Calculations on CdZrN2 (space group R-3m) (on the lattice of SrZrN2) with DFT (PBE) (remark: without LO-TO splitting) yield a highest optical phonon frequency at Γ of 496 cm-1.
Calculations on TaW3Mo3 (space group Cm) (+0.5% biaxial strain in the (001) plane) with EAM (force field) yield a cell volume per atom of 16 A^3/atom.
Calculations on wurtzite SiC (started as wurtzite) with DFT (PBEsol) yield an energy relative to the R3m phase of 2.44 meV per atom.
Calculations on L12 Mg3In with DFT (PBEsol) (remark: doubtful) yield an average Fermi velocity of 10.46 10⁵ m/s.
Calculations on PbSnSSe (space group Pm) (-3% biaxial strain in the (001) plane) with rev-vdW-DF2 (remark: doubtful: the gap is so narrow that the bands may be inverted) yield a reciprocal of the direction-averaged inverse hole effective mass of 0.353 mₑ.
With GFN1-xTB (tight binding), we obtain for Ge2Si (space group Imm2) a cell volume per atom of 24 A^3/atom.
With DFT (PBE), we obtain for wurtzite CdTe (space group P63mc) (+1.6% biaxial strain in the (0001) plane) a lowest optical-branch frequency at the BZ center (negative for an imaginary mode) of 27.77 cm-1.
With DFT (PBEsol), we obtain for a two-dimensional (2D) nanosheet of TaRhTe4 a unit-cell parameter a of 3.711 Å, a lattice constant b of 12.41 Å, an avg. NN distance r_NN of 2.677 Å and a separation of the outermost nuclei along the surface normal of 3.990 Å.
With DFT (r2SCAN), we obtain for Ca2TiRuO6 (space group I4/m) (on the lattice of Sr2TiRuO6) a Fermi-level density of states of 0.263 states/eV per atom, a DOS spin polarization near E_F of -100 % and a maximum site-projected spin moment of 1.151 μ_B.
Calculations on Mg2CdZn3Se6 (space group P3m1) (+1% biaxial strain in the (11-20) plane) with mBJ yield a reciprocal of the direction-averaged inverse hole effective mass of 0.627 mₑ.
Calculations on YbCrMnBi2 (space group P3m1) with PET-OMat-S (machine-learned potential) (remark: doubtful: it relaxed to a cell whose proportions differ from the given one's by over 8%) yield a C44 of 12.29 GPa.
In experiments on Ga7Te10 (R32) at ambient pressure, the volume is 31.10 Å³/atom (diffraction). With DFT (PBEsol), we obtain for Ga7Te10 (space group R32) (at 6 GPa) a cell volume per atom of 26 A^3/atom.
Experimentally, FeO (Fm-3m) has an ordered moment of 4.03 μB (for Fe, for the composition Fe₀.₉₉O, at 8 K, by neutron diffraction, on a powder). Calculations on B8 FeO (space group P63/mmc) (+1.5% uniaxial strain along [11-20]) with DFT (PBEsol) yield a density of states within about 0.2 eV of the Fermi energy of 0.804 states/eV per atom, an average Fermi velocity of 1.863 10⁵ m/s and a maximum site-projected spin moment of 3.350 μ_B.
With SevenNet-l3i5 (machine-learned potential), we obtain for PtCoSi2 (space group P21/m) (remark: without LO-TO splitting) a highest optical phonon frequency at Γ of 363 cm-1.
Experimentally, unstrained MgO (rock-salt, Fm-3m) has a band gap of 8.0 eV (approximate value). Calculations on wurtzite MgO (space group P63mc) (+3.38% shear strain between [1-100] and [11-20]) with HSE06@PBE yield a theoretical direct gap E_g,dir of 5.069 eV.
Calculations on RhPt (space group R-3m) (+1.2% shear strain between [1-100] and [11-20]) with DFT (PBEsol) yield a lowest optical-branch frequency at the BZ center (negative for an imaginary mode) of 124.3 cm-1.
In experiments on FeWO4 (P2/c), the ordered moment is 4.75 μB (for Fe, 30 K, neutron powder diffraction). With DFT (PBEsol), we obtain for ferberite (FeWO4) a density of states within about 0.4 eV of the Fermi energy of 0.467 states/eV per atom, a DOS spin polarization near E_F of -99.58 % and a maximum site-projected spin moment of 3.542 μ_B.
With DFT (r2SCAN), we obtain for SrSnS2 (space group P21/c) (on the lattice of BaSnS2) an avg. NN distance r_NN of 2.728 Å and an average Sr-site bond length (6 nearest neighbors) of 3.147 Å.
With SevenNet-l3i5 (machine-learned potential), we obtain for MgHfO3 (space group Cm) a cell volume per atom of 11 A^3/atom.
Calculations on Ga2AlAs3 (space group Imm2) (+0.8% uniaxial strain along [010]) with DFT (PBEsol) yield a unit-cell parameter a of 4.024 Å, a lattice constant b of 12.17 Å, a c-axis lattice parameter of 5.662 Å, a volumetric mass density of 4.686 g cm⁻³, an avg. NN distance r_NN of 2.463 Å and a minimum first-shell distance around As of 2.458 Å.
Calculations on Nb3Mo3PtAl (space group R3) (+1% uniaxial strain along [0001]) with DFT (PBE) yield a mean transverse strain ε_trans of -0.344 %.
Calculations on PbTiO2S (space group P4/mmm) with SCAN (remark: doubtful: it includes the strain energy of another functional's geometry) yield a formation enthalpy of -1.9 eV/atom.
Calculations on YTaSe2Te2 (space group P-6m2) with PBE+D3(BJ) yield a unit-cell parameter a of 3.842 Å, a c-axis lattice parameter of 12.28 Å, a volumetric mass density of 7.222 g cm⁻³ and an avg. NN distance r_NN of 2.811 Å.
With PET-MAD-S 1.6 (machine-learned potential), we obtain for AgAl (space group Pmmn) (-1.2% biaxial strain in the (010) plane) a lowest optical-branch frequency at the BZ center (negative for an imaginary mode) of 91.38 cm-1.